Q: What does HSE06 give for defect chalcopyrite MnGa₂Se₄ (-3.6% biaxial strain parallel to (001))?
A: The magnetic moment per atom is 0.71 μ_B/atom.

Task: estimate the DD-r²SCANH result for scheelite LuNbO₄ (space group I4₁/a).
Answer: theoretical energy band gap 6.18 eV

Q: What does r²SCAN+SOC give for Zr₄PdPt (space group P4/mmm)?
A: The E_form is -0.64 eV/atom.

Q: What does GW (G0W0 from PBE) give for Sr₃PbO₄ (space group Amm2)?
A: The theoretical direct band gap is 2.703 eV.

Q: What does PBEsol give for La2MgO2 (space group I4/mmm) (remark: without LO-TO splitting)?
A: The ω_max(Γ) is 364 1/cm.

Task: estimate the BEEF-vdW result for Al₃N₂P (space group P3m1).
Answer: bulk modulus B0 125 GPa

Q: What does PET-OMAD-S (machine-learned potential) give for VTiSiC₃ (space group P3m1) ([112̄0]–[11̄00] shear strain: +3.6%)?
A: The total energy per atom referenced to zero strain is 4.394 meV/atom and the stress in shear is 3.442 GPa.

Q: What does AM05 give for Sr₂MgSe₃ (space group Immm)?
A: The average volume per atom is 27.0 Å³ per atom.

Q: What does mBEEF give for Ti₂WAl₃ (space group P3̄m1)?
A: The average volume per atom is 15.4 Å³ per atom.

Q: What does PBEsol give for Y2PdCdAl4 (space group Amm2)?
A: The bulk modulus B0 is 91 GPa.

Task: estimate the HSE06 result for rock-salt SnTe.
Answer: average volume per atom 32.6 Å³ per atom
In the lab, it shows a volume of 31.55 Å³/atom (diffraction).

Task: estimate the DSH result for ordered K₀.₅Na₁.₅O (space group P4̄m2).
Answer: theoretical direct band gap 5.025 eV

Q: What does WC give for NaMgTeI (space group P3m1)?
A: The theoretical energy band gap is 2.46 eV.

Q: What does HSE06+BSE give for HfSn₃O₈ (space group Pm)?
A: The refractive index at λ = 589 nm from the Bethe–Salpeter equation is 2.043.

Task: estimate the HSE06 result for Hf₂VPt (space group Fm3̄m) (remark: doubtful: it includes the strain energy of another functional's geometry).
Answer: E_form -0.62 eV/atom

Task: estimate the HSE06 result for NbVN₂ (space group Imm2) (uniaxially strained by +1.2% along [001]).
Answer: N(E) within ~0.2 eV of EF 0.041 states/eV per atom

Task: estimate the rVV10 result for TiMo₃S₄Te₄ (space group P3m1).
Answer: average volume per atom 22.6 Å³ per atom

Q: What does r2SCAN give for Sr4Li3AgAs4 (space group Imm2)?
A: The average volume per atom is 24.0 Å³ per atom.

Q: What does PET-OMat-S (machine-learned potential) give for BaNiGa₂ (space group R3̄m)?
A: The E_form is -0.38 eV/atom.

Q: What does r2SCAN give for ordered BaSn₀.₅Ge₀.₅ (space group Amm2) (ε_biax = +2.25% in the (001) plane, all other strains zero)?
A: The average nearest-neighbour interatomic distance is 3.241 Å, the minimum first-shell coordination distance d_min of Ge is 2.864 Å and the longest Ge bond length in the first coordination shell is 2.864 Å.

Q: What does MACE-MPA-0 (machine-learned potential) give for dhcp Pd (uniaxially strained by +0.8% along [112̄0])?
A: The total energy per atom referenced to zero strain is 0.360 meV/atom and the uniaxial stress (tension positive) is 0.900 GPa.

Task: estimate the PBEsol result for Ni₆Zn₂N (space group P4/mmm).
Answer: E_form -0.18 eV/atom

Task: estimate the PBEsol result for Sn4PbGeSi2 (space group Cm) (-1.5% biaxial strain in the (001) plane).
Answer: N(E) within ~0.2 eV of EF 0.121 states/eV per atom, total energy per atom referenced to zero strain 3.408 meV/atom and average of the two in-plane principal stresses (tension taken as positive) -1.271 GPa

Q: What does LAK give for MoAgNi₂ (space group I4/mmm)?
A: The E_form is 0.45 eV/atom.